Au2Ag12In5, thin (100)-oriented layer, film thickness ~13 Å, plane indexed on the ordered lattice, Pd replacing the outermost In atoms by HSE -> WF 4.3 eV
Ba3Mg2 (P4/mmm), (110) surface, 6.0 Å film by r²SCAN -> average nearest-neighbor distance 3.651 Å, film thickness measured between the outermost atomic centers 4.380 Å, min. internuclear distance 3.503 Å
dicalcium manganate (Pbam), (0 1 0)-oriented surface, film 4.6 angstroms in thickness by GGA-PBEsol -> ionization energy 3.8 eV
Ta2Nb (I4/mmm), (1 0 0)-oriented surface, film 11.5 angstroms in thickness by vdW-DF-cx (remark: doubtful: it includes the strain energy of another functional's geometry) -> surface energy σ 3.0 J/m2
MoCo3Al2 (P4/mmm), (110) surface, 3.9 Å film by PBEsol+SOC -> density of states within about 0.2 eV of the Fermi energy 1.220 states/eV per atom, maximum absolute local orbital moment 0.098 μ_B
La8Ge3Se5 (R-3m), neutral Ge vacancy, 32-atom supercell, referenced to the pure elements by r²SCAN -> E_form 2.9 eV
MgSnZn2O4 (Pmm2) by r2SCAN+D3(BJ) (remark: doubtful: a label or description may not fit the structure that was computed) -> unit-cell parameter a 3.385 Å, b-axis length 7.031 Å, unit cell dimension c 4.585 Å
TiSnS4 (Imma) by PET-MAD-S 1.6 (machine-learned potential) -> average volume per atom 22 Å^3/atom
CeIrSb (Pnma) by r2SCAN+SOC (remark: doubtful: it includes the strain energy of another functional's geometry) -> formation energy per atom -1.0 eV per atom
Hf2Mo3Si4 (P21/c), (0 1 0)-oriented surface, film 13.4 angstroms in thickness by HSE -> computed band gap 0.0 eV
Ba2LaCu5S6 (C2/m) by r²SCAN -> unit-cell parameter a 13.82 Å, b-axis length 4.088 Å, unit cell dimension c 10.35 Å
Ga3Al2As5 (I-4m2) by SevenNet-l3i5 (machine-learned potential) -> average volume per atom 24 Å^3/atom
HP3-silicon disulfide by OFR2 -> optical absorption threshold at 10 per micron 3.966 eV, optical reflectance for 589 nm light 19.05 %, real refractive index (589 nm) 2.549, k at 589 nm 0.000, real refractive index (193 nm) 2.398, k at 193 nm 1.950
magnesium scandium selenide spinel by HSE -> computed band gap 2.0 eV; vs observed: optical gap = 2.3 eV (a weak edge, below a stronger one near 2.8 eV, at 295 K, from a Tauc plot of absorption, on a powder)
Ta2PtAl3 (P63/mmc) by GGA-PBEsol -> average volume per atom 15 Å^3/atom
AuTlS2 (P4/mbm), Tl-site Si, on 1 of 8 sublattice sites by DFT-LDA -> computed energy of the lowest unoccupied state relative to the highest occupied state 0.000 eV
Co2NiCu2 (I4mm) by EAM (force field) (remark: without LO-TO splitting) -> highest phonon wavenumber at q = 0 (without LO–TO splitting) 292 1/cm
PuWC2 (Pnma) by r²SCAN -> density of states within about 0.4 eV of the Fermi energy 0.624 states/eV per atom, largest local spin magnetic moment μ_spin 4.452 μ_B
γ′-GaSe (R-3m), sheet, 1 layer by HSE06+D3 -> ionization energy 6.3 eV; vs observed: GaSe (phase not stated): ionisation energy = 5.4 eV
Ca5Ga3 (Fmmm), neutral Ca vacancy (site 1 of 3), 32-atom supercell by HSE (remark: doubtful: the average over energy may be far from the value at the Fermi level itself, and can even change the other way) -> density of states within about 0.4 eV of the Fermi energy 0.542 states/eV per atom
YZrN2 (R-3m) by GGA-PBEsol -> lowest q = 0 optical phonon frequency ν_opt (minus sign if imaginary) 161.8 1/cm
trinickel phosphide, thin (001)-oriented layer, ~10 Å thick, outermost Ni replaced by Co by r²SCAN (remark: doubtful) -> WF 3.6 eV
Nb3Ru4Ga (R-3m), neutral Nb vacancy (14-fold site), 32-atom supercell by HSE -> density of states within about 0.4 eV of the Fermi energy 0.342 states/eV per atom
Heusler MnRh2Al, (1 1 0)-oriented surface, film 4.2 angstroms in thickness by r2SCAN+rVV10 -> magnetic moment per atom 1.2 μB/atom
Ti4Ta4W3 (C2/m), (1 1 0)-oriented surface, film 8.9 angstroms in thickness by r2SCAN+SOC -> WF 4.4 eV
titanium monoxide (P-62m), Ti-site Ag (3-fold site), on 1 of 18 sublattice sites by r²SCAN -> unit-cell parameter a 5.016 Å, unit cell dimension c 2.865 Å, avg. dopant–NN distance (3 neighbors) 2.230 Å, per-atom volume change ΔV/V0 1.435 %
thortveitite-type indium disilicate, Si-site W, 16.7% W doping by r²SCAN -> unit-cell parameter a 6.620 Å, b-axis length 8.719 Å, unit cell dimension c 4.853 Å, avg. dopant–NN distance (4 neighbors) 1.882 Å, per-atom volume change ΔV/V0 3.735 %
RbH2OF (Pnma), F-site Se, on 1 of 8 sublattice sites by DD-RSH-CAM (remark: doubtful) -> computed maximum gap around the Fermi energy 4.982 eV
Hf2CN (R3m) by optB86b-vdW -> density of states within about 0.4 eV of the Fermi energy 0.331 states/eV per atom
MgYAg6 (C2/m), Hf substituting for Y, 1 in 4 by r²SCAN -> unit-cell parameter a 9.407 Å, b-axis length 4.170 Å, unit cell dimension c 8.430 Å, avg. dopant–NN distance (12 neighbors) 2.946 Å, per-atom volume change ΔV/V0 -1.493 %
RbNiInCl6 (P312), (11-20) surface, 6.3 Å film by HSE -> conduction band minimum below the vacuum level 4.0 eV
Au2SnBi (P-6m2), (11-20)-oriented surface, film 8.9 angstroms in thickness by r²SCAN -> density of states within about 0.2 eV of the Fermi energy 0.412 states/eV per atom